Simulation summary

Formula, Symmetry, System, Method, Remark, Result, experiment
spinel zinc iron oxide, -, -, HSE06+D3, the highest of several, LO phonon at Γ 657 cm⁻¹, -
rhombohedral indium(II) selenide, -, -, HSE, -, calculated least direct gap 1.53 eV, smallest direct gap = 1.35 eV (rhombohedral)
AlTi4N3 MAX phase, -, -, RPBE, -, bulk modulus 188 GPa, bulk modulus = 216 GPa (MAX phase)
GdB6, Pm-3m, -, HSE06+D3, -, elastic constant C33 517 GPa; elastic constant C44 57.3 GPa; elastic constant C66 57.3 GPa, "C44 = 42 GPa (single crystal, 200 K, ultrasonic)"
Tm2ZnS4, "Pnma, No. 62", -, HSEsol, 4f levels left out, calculated least direct gap 3.22 eV, band gap = 3.6 eV (olivine type)
Ta4AlC3 MAX phase, -, -, optB86b-vdW, without LO-TO splitting, highest zone-center phonon frequency 680 cm⁻¹, "highest zone-centre phonon = 685 cm⁻¹ (α, highest Raman-active mode, E1g, Raman spectroscopy)"
K2CuIn3Se6, C2/c, on the r2SCAN+rVV10 structure, PBEsol-1/2, -, calculated band gap 1.96 eV, -
rock-salt yttrium monosulphide, -, -, MS2, -, formation energy -2.16 eV per atom, -
Ba3ThSe7, "Imm2, No. 44", -, r2SCAN0, -, volume 32.0 Å³ per atom, -
CaTa4O11, P6322, -, GGA-PBE, -, lattice constant a 6.274 Å; lattice constant c 12.373 Å, "a = 6.23, c = 12.22 Å (calciotantite)"
cubic double perovskite barium magnesium tungstate, -, -, PBE+D3, -, highest phonon at Γ with LO-TO splitting 795 cm⁻¹, -
B3 aluminum monophosphide, -, single point on the r2SCAN geometry, HSE06 with spin-orbit coupling, -, calculated band gap 2.26 eV, "band gap = 2.45 eV (zincblende, 298 K, indirect)"
manganous sulfate, "Cmcm, No. 63", -, revTPSS, -, spin moment of Mn 4.14 μB, "ordered moment = 4.8 μB (orthorhombic, for Mn, 4.2 K)"
orthorhombic OsB2, Pmmn, -, r²SCAN, -, isotropic Young's modulus 455 GPa; elastic constant C11 568 GPa; elastic constant C12 178 GPa; elastic constant C33 789 GPa; elastic constant C44 189 GPa, Young's modulus = 410 GPa
Ca4LaO(BO3)3, Cm, -, GGA-PBEsol, -, elastic constant C33 157 GPa; elastic constant C44 31.7 GPa; elastic constant C66 43.3 GPa, -
B1 manganous oxide, -, -, PBE+D3, D3 may have made this false, volume 11.1 Å³ per atom, volume = 10.98 Å³/atom (diffraction)
rutile manganous fluoride, -, using the r2SCAN+U-optimized structure, CAM-B3LYP, -, calculated band gap 7.93 eV, band gap = 9.0 eV (rutile)
9R-BaRuO3, R-3m, -, BLYP, -, lattice constant a 5.888 Å; lattice constant c 22.140 Å, "a = 5.75, c = 21.6 Å (9R, ceramic)"
niobium triselenide, "P21/m, No. 11", -, rev-vdW-DF2, -, lattice constant a 10.069 Å; lattice constant b 3.486 Å; lattice constant c 15.578 Å; cell angle β 108.17 degrees, -
diruthenium trisilicide, "Pbcn, No. 60", -, GGA-PBE, -, formation energy -0.62 eV per atom, -
1T-zirconium disulphide, "P-3m1, No. 164", structure from r2SCAN with the rVV10 vdW correction, r2SCANh, -, calculated band gap 1.73 eV, band gap = 1.68 eV (n-type)
Bi12TiO20, "I23, No. 197", single point on the r2SCAN geometry, G0W0@HSE06, -, calculated band gap 4.03 eV, band gap = 3.1 eV (optical absorption edge)
CrB-type ScSi, Cmcm, -, rVV10, -, lattice constant a 4.000 Å; lattice constant b 9.907 Å; lattice constant c 3.674 Å, "a = 3.988, b = 9.882, c = 3.659 Å (powder, experimental cell quoted from ICSD 42946, on the paper's own axes)"
calcium subnitride, "R-3m, No. 166", -, r2SCAN0, -, bulk modulus 37 GPa, bulk modulus = 45 GPa (synchrotron powder XRD in a diamond-anvil cell at room temperature)
Pd2HfIn, "Fm-3m, No. 225", -, HSE06+D3, -, formation energy -0.89 eV per atom, -
hcp yttrium, -, -, HSE, -, bulk modulus 42 GPa, bulk modulus = 41.2 GPa (298 K)
Be3Al2Si6O18, P6/mcc, -, r2SCAN0, -, formation energy -3.15 eV per atom, "formation enthalpy = -9007 kJ/mol (beryl, 298 K)"
EuPO4, P21/c, -, HSE06+D3, -, calculated least direct gap 3.13 eV, -
B2 TiOs, -, -, HSEsol, -, volume 14.2 Å³ per atom, volume = 14.61 Å³/atom (diffraction)
AlB2-type tantalum diboride, -, -, BEEF-vdW, -, elastic constant C33 444 GPa; elastic constant C44 212 GPa; elastic constant C66 227 GPa, -
calcite-type magnesium carbonate, -, -, r²SCAN, -, electronic permittivity 2.63, -
lawsonite (CaAl2Si2O7(OH)2·H2O), "Cmcm, No. 63", -, revTPSS, -, formation energy -2.35 eV per atom, "formation enthalpy = -4846.4 kJ/mol for CaAl2Si2O7(OH)2(H2O) (lawsonite, 298.15 K)"